Task: estimate the revPBE result for wurtzite SiGe in P6<sub>3</sub>mc (+2.4% uniaxial strain along [11-20]).
Answer: total energy per atom referenced to zero strain 5.462 meV/atom and applied uniaxial stress (σ > 0 for tension) 3.212 GPa

Task: estimate the PBE+D3(BJ) result for gamma-GaSe in R3m (+0.8% biaxial strain in the (0001) plane).
Answer: calculated bandgap 0.6 eV
Experimentally, unstrained GaSe (R3m) has a band gap of 2.0 eV.